Simulation summary

| compound | space group | case | functional | remark | result | experimental value |
|---|---|---|---|---|---|---|
| H7OZr4 | P-43m | - | MACE-MPA-0 (machine-learned potential) | - | polycrystalline transverse sound velocity 2.932 km/s; Debye temperature from elastic wave velocities 462.4 K | - |
| ordered W0.25Mo0.75Se2 | Pmm2 | point defect Mo_Se^{×} (site 4 of 4), 24-atom cell | r2SCAN+rVV10 | - | mean outward NN displacement Δr around the defect -0.056 Å; largest displacement of a host atom 0.066 Å | - |
| ordered SnS1.5Te0.5 | P3m1 | point defect V_S^{×} (site 1 of 3), 24-atom cell, from the pure elements | PET-OMAD-S (machine-learned potential) | doubtful: it includes the strain energy of another functional's geometry | defect formation energy 1.62 eV | - |
| C3Nb2Ta | P-3m1 | - | r2SCAN | - | density of states N(E) averaged over approximately EF ± 0.4 eV 0.328 states/eV per atom | - |
| AsP | R3m | (11-20) slab, 16.3 Å film | PBEsol | - | γ_surf 0.76 J m-2 | - |
| titanium (Ti) | Fm-3m | - | PBE | - | volume 17.4 Å^3/atom | Ti (P63/mmc): volume = 17.66 Å³/atom (diffraction) |
| NbPS | Immm | (0 0 1) slab, 18.0 Å film | r2SCAN | - | density of states N(E) averaged over approximately EF ± 0.2 eV 0.392 states/eV per atom | - |
| NbTe4W | Pmn2_1 | sheet, 1 layer | PBE+D3(BJ) | - | cleavage energy 0.65 J m-2 | - |
| Ga5InP6 | P1 | point defect V_Ga^{×} (site 4 of 5), 24-atom cell | PBE | - | mean outward NN displacement Δr around the defect -0.160 Å; largest displacement of a host atom 0.383 Å | - |
| HgMgS2Se2Zn2 | P1 | - | PET-OMat-S+D3(BJ) (machine-learned potential) | - | polycrystalline transverse sound velocity 1.996 km/s; Debye temperature from elastic wave velocities 233.9 K | - |
| AlCu2GaO4 | P-3m1 | - | r2SCAN | - | calculated largest energy gap near the Fermi level 1.684 eV; calculated ε(lowest unoccupied) − ε(highest occupied) 1.684 eV | CuAl0.5Ga0.5O2 (alloy, R-3m): band gap = 2.84 eV (optical absorption) |
| Al4AsP2Sb | R3m | (11-20) slab, 4.1 Å film | r2SCAN | - | calculated band-gap energy 2.27 eV | - |
| ordered InSe0.5S0.5 | P-6m2 | point defect Sb_Se, 25% Sb | PBE+D3(BJ) | doubtful | total magnetization of the cell 0.306 μB; largest atomic spin magnetic moment 0.103 μB | - |
| Sc2VN3 | P-3m1 | - | PBE | - | softest optical mode frequency at q = 0 (negative if unstable) 157.7 1/cm | - |
| CoNiSi2 | Pmn21 | Zn substituting for Ni, 25% Zn | LDA | - | density of states N(E) averaged over approximately EF ± 0.4 eV 0.341 states/eV per atom | - |
| Ag2BaS4Ti | I222 | (0 1 0) slab, 3.5 Å film | r2SCAN | - | calculated lowest direct band-gap energy E_dir 2.138 eV | - |